DFT results

Crystal & Symmetry & Case & Theory & Result & experiment \\
\hline
Zr$_{3}$Se$_{2}$Te$_{4}$ & P$\bar{3}$m1, no. 164 & -2.25% biaxial strain in the (0001) plane, other dimensions held & r²SCAN+D3(BJ) & average nearest-neighbor distance 2.815 Å; shortest Se–neighbor distance in the first coordination shell 2.697 Å; largest Se–ligand distance in the first coordination shell 2.697 Å & - \\
L12 TiPd$_{3}$ & - & -3% biaxial strain in the (111) plane & SCAN & volume per atom 14.0 Å3/atom & unstrained TiPd3 (Pm-3m): volume 13.94 Å³/atom (diffraction) \\
Na2MnSnSe4 & I-4 & - & B1WC & largest atomic spin magnetic moment 4.331 μB & - \\
A15 V$_{3}$Ge & Pm$\bar{3}$n, no. 223 & +3% uniaxial strain along [110] & PET-MAD-S 1.6 (machine-learned potential) & volume per atom 13.5 Å3/atom & unstrained V3Ge (Pm-3n): volume 13.48 Å³/atom (diffraction) \\